Experiment gives BaBiO3 (C2/m) a volume of 16.42 Å³/atom (diffraction). At the r²SCAN level, monoclinic BaBiO$_3$ (C2/m) shows a mean atomic volume of 16.6 Å^3/atom.
At the HSE06 level, Mg$_4$Nb$_2$O$_9$ (P6$_3$/m) shows a calculated smallest valence-to-conduction band gap at the same k-point of 5.692 eV.
At the MS-PBEl level, Ba$_2$TaPbO$_6$ (P4/mmm) shows a ΔH$_f$ of -2.32 eV/atom.
According to PBEsol+DMFT, VCo (Pm$\bar{3}$m) (-1.5% uniaxial strain along [111]) has a largest screened d-shell local moment in the paramagnetic phase of 0.736 Bohr magnetons, a largest instantaneous d-shell magnetic moment of 1.958 Bohr magnetons and a quasiparticle mass enhancement factor m*/m$_b$ of 2.046.